r2SCAN gives LaZnGe2Si (I4mm) a cell volume per atom of 20 Å^3/atom.
PBEsol predicts that SnCdS2 (P-3m1) (remark: without LO-TO splitting) has a highest-frequency Γ mode without LO–TO splitting of 237 cm-1.
HSE06 gives Mg4Mn4Si3Ge (I4mm) (+1% uniaxial strain along [110]) (remark: not the ground state) a calculated band gap of 0.0 eV.
LDA gives SrCu2O3 (Cmmm) a cell volume per atom of 13 Å^3/atom.
PBEsol gives half-Heusler TaFeSb (F-43m) an average electron effective mass of 0.34 m0.
PET-MAD-S 1.6 (machine-learned potential) predicts that Rh4PtAl5 (P4/mmm) has an elastic modulus C44 of 110.2 GPa, a Poisson's ratio ν_H in the Hill approximation of 0.299, a longitudinal wave velocity of the polycrystalline aggregate of 5.536 km/s, a polycrystalline transverse sound velocity of 2.964 km/s and a Debye temperature derived from elastic moduli of 414.0 K.
HSE06 gives Cu2ZnAl2Se5 (Cm) a calculated minimum direct energy gap of 1.702 eV.
SevenNet-l3i5 (machine-learned potential) predicts that Ti2CoAl3 (R-3m) (at 4 GPa) has a cell volume per atom of 14 Å^3/atom.
r2SCAN+D3(BJ)-ATM gives barium aluminum tantalate (Ba2AlTaO6) (Fm-3m) a heat of formation of -3.3 eV atom⁻¹.
r2SCAN predicts that orthorhombic lanthanum yttrium oxide (Pnma) (+2.4% biaxial strain in the (001) plane) has a first-shell Y bond distance (max.) of 2.337 Å and a lattice strain perpendicular to the (001) planes of -2.088 %.
HSE06 predicts that LuCo2BGe (I4mm) has a DOS within ~0.2 eV of E_F of 0.282 states/eV per atom.
HSE06 predicts that RbCeS2 (R-3m) has a calculated band gap of 2.6 eV.
r2SCAN gives SrIr2In2 (I4/mmm) a ρ(300 K) of 17 μΩ·cm.
r2SCAN+rVV10 gives WSn3S3Se5 (P3m1) a density ρ of 6.018 g cm⁻³, a mean nearest-neighbour (NN) spacing of 2.601 Å, a lattice constant a of 3.667 Å, a c-axis lattice parameter of 24.43 Å and an average nearest-neighbor distance at the 6-coordinate W site of 2.543 Å.
r2SCAN predicts that thallium(I) orthoborate (Tl3BO3) (P63/m) (remark: without LO-TO splitting) has a highest-frequency Γ mode without LO–TO splitting of 1211 cm-1.
PBEsol gives Cs4AuCuAs2 (C2/m) (+0.75% uniaxial strain along [100]) (remark: doubtful) an average high-frequency dielectric constant of 7.568 and an isotropically averaged refractive index n(λ → ∞) of 2.751.
r2SCAN predicts that In2PAs (I-42d) (remark: without LO-TO splitting) has a highest-frequency Γ mode without LO–TO splitting of 319 cm-1.
PET-OMat-S (machine-learned potential) predicts that ordered Hg0.125Cd0.125Zn0.75Se (P-42m) has a heat of formation of -0.6 eV atom⁻¹.
PBEsol gives MgF2 (Pbcn) a ΔE relative to the rutile structure of 7.35 meV atom⁻¹.
r2SCAN predicts that NiTa2S6 (P42/mnm) has a density ρ of 5.947 g cm⁻³, a mean nearest-neighbour (NN) spacing of 2.322 Å, a lattice constant a of 5.738 Å, a c-axis lattice parameter of 10.40 Å and a S–neighbour distance averaged over the 3 closest atoms of 2.395 Å.
HSE06 gives MgMnPt2 (Pmmm) a calculated band gap of 0.0 eV.
PBEsol predicts that anti-ThCr2Si2-type Gd2BiO2 (+1% uniaxial strain along [001], other dimensions held) has a DOS within ~0.2 eV of E_F of 0.141 states/eV per atom, a spin polarisation of the electronic states near the Fermi level of -11.89 %, a largest local spin magnetic moment μ_spin of 6.831 Bohr magnetons, a strain energy per atom of 0.661 meV atom⁻¹ and an axial stress under uniaxial loading (tensile positive) of 1.041 GPa.
PET-OMat-S (machine-learned potential) predicts that ordered Rb0.5K0.5MgSb (P4mm) has an elastic modulus C44 of 10.05 GPa, a Poisson's ratio ν_H in the Hill approximation of 0.235, a longitudinal wave velocity of the polycrystalline aggregate of 3.320 km/s, a polycrystalline transverse sound velocity of 1.955 km/s and a Debye temperature derived from elastic moduli of 199.4 K.
SCAN predicts that B5AlP4As2 (P3m1) has a DOS within ~0.4 eV of E_F of 0.055 states/eV per atom.
LAK predicts that La2CuSiAl6 (P4mm) has a cell volume per atom of 20 Å^3/atom.
LDA predicts that In3PSb2 (Imm2) has a lowest q = 0 optical phonon frequency ν_opt (minus sign if imaginary) of 40.91 cm-1.
r2SCAN+SOC predicts that KGeSb (P63mc) has a heat of formation of -0.3 eV atom⁻¹.
HSE06 predicts that LiCu6Ge (P-6m2) (remark: doubtful: it includes the strain energy of another functional's geometry) has a heat of formation of 0.0 eV atom⁻¹.
HSE06 predicts that CaCo2SiSb (I4mm) (+2.4% biaxial strain in the (001) plane, other dimensions held) has a lowest q = 0 optical phonon frequency ν_opt (minus sign if imaginary) of 160.3 cm-1.
HSE06 gives AlPdNiIn (F-43m) a cell volume per atom of 15 Å^3/atom.
r2SCAN gives copper indium diselenide (CuInSe2) (P-4m2) a cell volume per atom of 25 Å^3/atom. In the lab, CuInSe2 (I-42d) shows a volume of 24.29 Å³/atom (diffraction).
PBEsol predicts that MgZn2O3 (Pmm2) has a cell volume per atom of 12 Å^3/atom.